ReAlSi in Pnma
functional: a learned potential, on a structure that the potential relaxed and DFT didn't
volume of the MLFF-optimized structure without DFT optimization: 13.41 Å³/atom
E_f (MLIP energy and geometry, not DFT-relaxed): -0.435 eV atom⁻¹
energy relative to competing phases from a machine-learning potential, on a geometry optimized with the potential but not with DFT: 39 meV/atom

Bi2AlReO8 in Pm
functional: r2SCAN
heat of formation: -1.87 eV atom⁻¹

Mg₄Rh₂H₁₁ in P4mm
functional: linear response in PBEsol
electron-phonon coupling constant λ: 0.60

InGaHfS5 in R3m
functional: r2SCAN+rVV10
magnetic moment per atom: 0.00 μB per atom

CeCl₂F₆ in C2
functional: r2SCAN+rVV10
calculated density: 3.31 g/cm3
energy above the lowest-energy combination of other phases: 146 meV/atom
crystal binding energy relative to isolated atoms: 3.69 eV atom⁻¹

SrHg₂ in Imma
functional: r2SCAN
cell volume per atom: 28.4 Å³/atom
measured: volume 26.81 Å³/atom (diffraction)

InB5O8(OH)2 in C2
functional: r2SCAN
optical dielectric constant: 2.97
minimum optical phonon frequency at q = 0: 167 cm⁻¹
highest optical phonon frequency for q → 0 including the nonanalytic term: 2235 cm⁻¹
mean polar phonon frequency: 310 cm⁻¹

Tl₂Se in P31m
functional: r2SCAN+rVV10
heat of formation: -0.42 eV atom⁻¹
measured: Tl2Se (phase not stated): formation enthalpy -94.1 kJ/mol (298.15 K)

GeTe in Pmc2₁
functional: r2SCAN+rVV10 with independent particles and r2SCAN+rVV10's gap, where absorption reaches 1 per μm
remark: by direct transitions alone, 0.19 eV above the indirect gap
photon energy at α = 1 × 10⁴ cm⁻¹: 0.56 eV

LaIn₃ in Pm3̄m
functional: r2SCAN
cell volume per atom: 27.1 Å³/atom

PdPtTe₄ in P2/m
functional: r2SCAN+rVV10
fraction of incident solar radiation absorbed by a flat surface: 31 %
negative of the ratio of the real to the imaginary part of the permittivity at 300 nm: 0.22
ratio of the second-largest to the largest principal plasma energy: 0.96

CaAuH in P4/nmm
functional: r2SCAN
cell volume per atom: 17.3 Å³/atom

AgCdTaS₄ in I222
functional: r2SCAN+rVV10
calculated density: 5.04 g/cm3
energy above the lowest-energy combination of other phases: 105 meV/atom
crystal binding energy relative to isolated atoms: 4.29 eV atom⁻¹

Ba₂CdCl₆ in P6̄2m
functional: HSE06
calculated E_gap: 4.36 eV

KAgCl₂ in P4/mmm, temperature: 300, carriers: holes, doping: 19
functional: derived from HSE06 and from r2SCAN's bands with HSE06's correction to the gap (with spin-orbit coupling)
calculated Eg^SOC: 1.53 eV

BaPt₂Cd₂ in I4/mmm, wavelength: 633, thickness: 10
functional: PBEsol, from the optical spectrum
intraband plasma energy ħω_p: 4.40 eV